Computed values

TaGe2 (P6222, no. 180) by PET-OMAD-S (machine-learned potential) -> atomic volume 16 A^3/atom; vs experiment: volume 15.79 Å³/atom (diffraction)
SnSi2O6 (C2) by r²SCAN -> atomic volume 14 A^3/atom
fct FePt by GGA-PBEsol -> atomic volume 13 A^3/atom; vs experiment: volume 13.80 Å³/atom (diffraction)
Ta3Nb3CP5 (R32, no. 155) by GGA-PBE -> atomic volume 18 A^3/atom